## Cu2OsTaO6 (R-3)
r2SCANh results
V/N: 10.6 Å3/atom

## CoTiMoS6 (R3m)
r2SCAN+rVV10 results
V/N: 17.6 Å3/atom

## delafossite CuTaN2
r²SCAN results
V/N: 12.4 Å3/atom
observed: volume 12.38 Å³/atom (293 K, diffraction)

## TiCoPd2 (P4/mmm)
PBEsol results
V/N: 13.4 Å3/atom

## Zr6Ta2NbC2N7 (R3m)
r²SCAN results
V/N: 11.7 Å3/atom

## CuSnP (Pnma)
r2SCAN+rVV10 results
V/N: 19.1 Å3/atom

## Cs7KTl4Mn4Br12Cl12 (Cm)
r2SCAN+rVV10 results
V/N: 31.9 Å3/atom

## NiScSe (P-3m1)
r2SCAN+rVV10 results
V/N: 20.6 Å3/atom

## CoO2H (Pbcn), no spin
r2SCAN+rVV10 results
V/N: 6.7 Å3/atom
observed: CoO2H (P63/mmc): volume 7.77 Å³/atom (diffraction)

## W5AuBi (P3m1)
r²SCAN results
V/N: 18.7 Å3/atom

## SrCu2Te2 (P-3m1)
r2SCAN+rVV10 results
V/N: 25.1 Å3/atom

## Mn3CoSb5 (P63mc)
r2SCAN+rVV10 results
V/N: 21.2 Å3/atom